| crystal | space group | theory | result | observed |
|---|---|---|---|---|
| Ga<sub>2</sub>Ag<sub>2</sub>TeSe<sub>3</sub> | C2, monoclinic | Boltzmann equation in r2SCAN | fractional contribution of intermode tunnelling to κ<sub>ph</sub> at T = 300 K from the phonon Boltzmann equation in r2SCAN 14.07 %; κ<sub>ph</sub> anisotropy ratio (max/min, 300 K, r2SCAN-BTE) 1.18; lowest directional κ<sub>L</sub> at 300 K (r2SCAN, phonon BTE) 0.74 W/(m K); r2SCAN BTE mode-averaged phonon linewidth normalized by frequency at 300 K 4.93 %; average κ<sub>L</sub> at 300 K (BTE, r2SCAN) 0.79 W/(m K) | - |
| Zn<sub>2</sub>SrO<sub>3</sub> | Immm, orthorhombic | Boltzmann equation in r2SCAN | fractional contribution of intermode tunnelling to κ<sub>ph</sub> at T = 300 K from the phonon Boltzmann equation in r2SCAN 9.76 %; κ<sub>ph</sub> anisotropy ratio (max/min, 300 K, r2SCAN-BTE) 1.21; lowest directional κ<sub>L</sub> at 300 K (r2SCAN, phonon BTE) 4.10 W/(m K); r2SCAN BTE mode-averaged phonon linewidth normalized by frequency at 300 K 5.02 %; lattice thermal conductivity (κ<sub>xx</sub> + κ<sub>yy</sub> + κ<sub>zz</sub>)/3 at 300 K in r2SCAN 4.53 W/(m K) | - |
| GaAl2N3 | Cm | Boltzmann equation in r2SCAN | fractional contribution of intermode tunnelling to κ<sub>ph</sub> at T = 300 K from the phonon Boltzmann equation in r2SCAN 0.00 %; κ<sub>ph</sub> anisotropy ratio (max/min, 300 K, r2SCAN-BTE) 1.48; lowest directional κ<sub>L</sub> at 300 K (r2SCAN, phonon BTE) 105.78 W/(m K); r2SCAN BTE mode-averaged phonon linewidth normalized by frequency at 300 K 0.30 %; lattice thermal conductivity (κ<sub>xx</sub> + κ<sub>yy</sub> + κ<sub>zz</sub>)/3 at 300 K in r2SCAN 129.26 W/(m K) | - |
| Zn<sub>2</sub>BaSi<sub>2</sub>O<sub>7</sub> | Cmcm, orthorhombic | Boltzmann equation in r2SCAN | fractional contribution of intermode tunnelling to κ<sub>ph</sub> at T = 300 K from the phonon Boltzmann equation in r2SCAN 11.47 %; κ<sub>ph</sub> anisotropy ratio (max/min, 300 K, r2SCAN-BTE) 1.70; lattice thermal conductivity along the least conductive direction at 300 K (r2SCAN) 1.98 W/(m K); r2SCAN BTE mode-averaged phonon linewidth normalized by frequency at 300 K 2.34 %; average κ<sub>L</sub> at 300 K (BTE, r2SCAN) 2.76 W/(m K) | - |
| Bi<sub>2</sub>SeS<sub>2</sub> | R-3m, rhombohedral | Boltzmann equation in r2SCAN+rVV10 | fractional contribution of intermode tunnelling to κ<sub>ph</sub> at T = 300 K from the phonon Boltzmann equation in r2SCAN 6.00 %; κ<sub>ph</sub> anisotropy ratio (max/min, 300 K, r2SCAN-BTE) 3.38; lowest directional κ<sub>L</sub> at 300 K (r2SCAN, phonon BTE) 0.92 W/(m K); r2SCAN BTE mode-averaged phonon linewidth normalized by frequency at 300 K 3.50 %; average κ<sub>lat</sub> (r2SCAN+vdW, 300 K) 2.38 W/(m K) | Bi2SeS2 (Pnma): thermal conductivity = 0.87 W/(m K) (polycrystal, 99% dense, 295 K, less the electrons' part, laser flash) |
| chalcopyrite MgGeAs<sub>2</sub> | - | Boltzmann equation in r2SCAN+rVV10 | fractional contribution of intermode tunnelling to κ<sub>ph</sub> at T = 300 K from the phonon Boltzmann equation in r2SCAN 1.00 %; lattice thermal conductivity anisotropy κ<sub>max</sub>/κ<sub>min</sub> at 300 K (dispersion-corrected r2SCAN) 1.12; minimum over directions of the lattice thermal conductivity (LTC) at 300 K using r²SCAN with a dispersion correction 14.29 W/(m K); mode-averaged phonon linewidth normalized by frequency at 300 K in r2SCAN with van der Waals corrections 0.6 %; average κ<sub>L</sub> at 300 K (BTE, r2SCAN) 14.85 W/(m K) | - |
| BeZn<sub>2</sub>MgO<sub>4</sub> | I-42m, tetragonal | Boltzmann equation in r2SCAN | fractional contribution of intermode tunnelling to κ<sub>ph</sub> at T = 300 K from the phonon Boltzmann equation in r2SCAN 1.00 %; κ<sub>ph</sub> anisotropy ratio (max/min, 300 K, r2SCAN-BTE) 1.15; lowest directional κ<sub>L</sub> at 300 K (r2SCAN, phonon BTE) 26.18 W/(m K); r2SCAN BTE mode-averaged phonon linewidth normalized by frequency at 300 K 0.70 %; lattice thermal conductivity (κ<sub>xx</sub> + κ<sub>yy</sub> + κ<sub>zz</sub>)/3 at 300 K in r2SCAN 28.8 W/(m K) | - |
| hexagonal InGdO<sub>3</sub> | - | Boltzmann equation in r2SCAN | fractional contribution of intermode tunnelling to κ<sub>ph</sub> at T = 300 K from the phonon Boltzmann equation in r2SCAN 4.44 %; r2SCAN BTE mode-averaged phonon linewidth normalized by frequency at 300 K 1.93 % | - |
| monoclinic ScOF | P2<sub>1</sub>/c, monoclinic | Boltzmann equation in r2SCAN | fractional contribution of intermode tunnelling to κ<sub>ph</sub> at T = 300 K from the phonon Boltzmann equation in r2SCAN 6.96 %; κ<sub>ph</sub> anisotropy ratio (max/min, 300 K, r2SCAN-BTE) 1.45; lowest directional κ<sub>L</sub> at 300 K (r2SCAN, phonon BTE) 6.48 W/(m K); r2SCAN average phonon linewidth-to-frequency ratio at 300 K 1.9 %; lattice thermal conductivity (κ<sub>xx</sub> + κ<sub>yy</sub> + κ<sub>zz</sub>)/3 at 300 K in r2SCAN 8.02 W/(m K) | - |
| PtTe2 | P-3m1 | Boltzmann equation in r2SCAN+rVV10 | fractional contribution of intermode tunnelling to κ<sub>ph</sub> at T = 300 K from the phonon Boltzmann equation in r2SCAN 0.30 %; r2SCAN BTE mode-averaged phonon linewidth normalized by frequency at 300 K 0.46 % | - |
| 2H-CuAlO2 | P63/mmc | Boltzmann equation in r2SCAN | fractional contribution of intermode tunnelling to κ<sub>ph</sub> at T = 300 K from the phonon Boltzmann equation in r2SCAN 0.34 %; κ<sub>ph</sub> anisotropy ratio (max/min, 300 K, r2SCAN-BTE) 1.42; lowest directional κ<sub>L</sub> at 300 K (r2SCAN, phonon BTE) 55.45 W/(m K); r2SCAN BTE mode-averaged phonon linewidth normalized by frequency at 300 K 1.42 %; lattice thermal conductivity (κ<sub>xx</sub> + κ<sub>yy</sub> + κ<sub>zz</sub>)/3 at 300 K in r2SCAN 63.1 W/(m K) | CuAlO2 (delafossite, R-3m): thermal conductivity = 3.5 W/(m K) (298 K, bulk material) |
| Ca<sub>3</sub>SbN | Pm-3m, cubic | Boltzmann equation in r2SCAN+rVV10 | fractional contribution of intermode tunnelling to κ<sub>ph</sub> at T = 300 K from the phonon Boltzmann equation in r2SCAN 4.43 %; κ<sub>ph</sub> anisotropy ratio (max/min, 300 K, r2SCAN-BTE) 1.00; lowest directional κ<sub>L</sub> at 300 K (r2SCAN, phonon BTE) 7.04 W/(m K); r2SCAN BTE mode-averaged phonon linewidth normalized by frequency at 300 K 1.49 %; average κ<sub>L</sub> at 300 K (BTE, r2SCAN) 7.04 W/(m K) | - |